crystal	symmetry	method	cell volume per atom [Å3/atom]	measured
Li$_5$SbO$_5$	C2/m	MACE-MPA-0 (machine-learned potential)	10.1	volume 9.64 Å³/atom (diffraction)